Calculations on Rb2LiCrI6(10-10) surface in P-3m1, #164 (6.8 Å thick film) with r²SCAN+rVV10 yield an ionization energy of 5.56 eV.
With HSE, we obtain for Mg3NiO4 in Cmmm, #65 a calculated largest energy gap near the Fermi level of 4.948 eV, a calculated energy gap between occupied and unoccupied states of 4.948 eV and a largest single-site spin moment (m_max) of 1.732 Bohr magnetons.
Calculations on YCo2Si2 in I4/mmm, #139 with PET-OMat-S (machine-learned potential) yield a ΔHf of -0.83 eV atom⁻¹.
Calculations on Co in P6/mmm, #191 with GGA-PBEsol yield a V/N of 10.5 Å3/atom. Experimentally, Co (Fm-3m) has a volume of 11.13 Å³/atom (291 K, diffraction).
With GGA-PBEsol, we obtain for a neutral vacancy on the Pt sublattice (site 2 of 3) in Pt5Cu3 in R-3m, #166 (Cu-rich limit, 32-atom supercell) a defect formation energy of 1.38 eV.
With SCAN+rVV10, we obtain for Sr4Pt2Au(0001) surface in R-3m, #166 (8.5 Å thick film) (remark: doubtful: it includes the strain energy of another functional's geometry) a surface energy of 0.56 J/m^2.
Calculations on a neutral Mn-on-Fe antisite in Mn3Fe3Ge2 in P-6m2, #187 (24-atom simulation cell, with respect to the elemental phases) with GGA-PBEsol yield a defect formation energy of -0.02 eV.
Calculations on Zr2RuPd(110) surface in P4/mmm, #123 (9.1 Å thick film) with HSE yield a DOS within ~0.2 eV of EF of 0.615 states/eV per atom.
Calculations on ordered Sc3As2Se0.5S0.5 in C2, #5 with PET-OMat-S (machine-learned potential) yield a polycrystalline transverse sound velocity of 3.403 km/s and a Debye temperature (elastic) of 412.6 K.
Calculations on HgSe(100) surface in Pmn21, #31 (9.8 Å thick film) with mTASK yield an ionization energy of 5.23 eV. In the lab, HgSe (F-43m) shows an ionisation energy of 5.8 eV (photoelectric threshold).
Calculations on As replacing O (site 2 of 2) in LiC2HO2 in P-1, #2 (substituted fraction x = 1/16) with DD-r²SCANH yield a calculated largest energy gap near the Fermi level of 3.649 eV, a calculated energy gap between occupied and unoccupied states of 3.649 eV, a total magnetization of the cell of 1 Bohr magnetons and a largest single-site spin moment (m_max) of 0.456 Bohr magnetons.
With HSEsol, we obtain for Hf5N4(001) surface in I4/m, #87 (9.1 Å thick film) a DOS within ~0.2 eV of EF of 0.340 states/eV per atom.
With GGA-PBEsol, we obtain for Hf4SiP in P4/mcc, #124 a ΔHf of -0.94 eV atom⁻¹.
With TM, we obtain for Te replacing S (site 2 of 3) in a sheet of HfPt2S3Se3 (substituted fraction x = 1/9) (remark: doubtful: it includes the strain energy of another functional's geometry) a substitutional energy of -0.08 eV.
Calculations on Ag2FeSnS4 in Fmm2 with PBE0 yield a calculated largest energy gap near the Fermi level of 2.098 eV, a calculated energy gap between occupied and unoccupied states of 2.098 eV and a largest single-site spin moment (m_max) of 3.427 Bohr magnetons.
Calculations on the (010) surface of MgZrNi2 in Amm2 (6.7 Å film) with GGA-PBEsol yield a DOS within ~0.2 eV of EF of 0.913 states/eV per atom.
Calculations on Al replacing Ge in Ca2GeO4 in Fddd, #70 (substituted fraction x = 1/6) with GGA-PBEsol yield a calculated largest energy gap near the Fermi level of 3.541 eV and a calculated energy gap between occupied and unoccupied states of 0.000 eV.
Calculations on a neutral Ge-on-Pt antisite (next to 3 Ge, 5 Pt and 2 Si) in Pt6Ge3Si in C2/m (30-atom cell, from the pure elements) with GGA-PBEsol (remark: doubtful) yield a defect formation energy of 1.50 eV.
With HSE, we obtain for a (0001)-oriented film of TiGe2 (≈11 Å thick, Ti → V substitution at the outermost Ti sites) (remark: doubtful) a workfunction of 4.33 eV.
Calculations on CuBiS2(11-20) surface in R-3m, #166 (4.2 Å thick film) with HSE yield a calculated band gap of 2.94 eV. Experiment gives bulk CuBiS2 (Pnma) a band gap of 1.65 eV.
With r²SCAN, we obtain for P substituting for O (site 2 of 2) in Li2MnTeO6 in R3 (8.33% P) a mean dopant–neighbour distance over the 4 closest atoms of 2.213 Å and a change in average atomic volume of 12.34 %.
Calculations on S substituting for Te (site 2 of 5) in In7Te10 in R32 (1 in 20) with DD-RSH-CAM yield a calculated largest energy gap near the Fermi level of 1.766 eV and a calculated energy gap between occupied and unoccupied states of 1.766 eV.
With GGA-PBEsol, we obtain for La2Au2Al(100) surface in P4/mbm, #127 (11.8 Å thick film) a surface energy of 1.20 J/m^2.
With GGA-PBEsol, we obtain for Rb2KOCl in Cmcm, #63 a harmonic average of the effective mass of holes over crystal directions of 3.652 m0, an arithmetic mean of the Voigt and Reuss shear moduli of 9.01 GPa, a VRH-averaged elastic modulus E of 23.33 GPa, a ν_VRH of 0.295, a polycrystalline longitudinal sound velocity of 3.181 km/s and a polycrystalline transverse sound velocity of 1.716 km/s.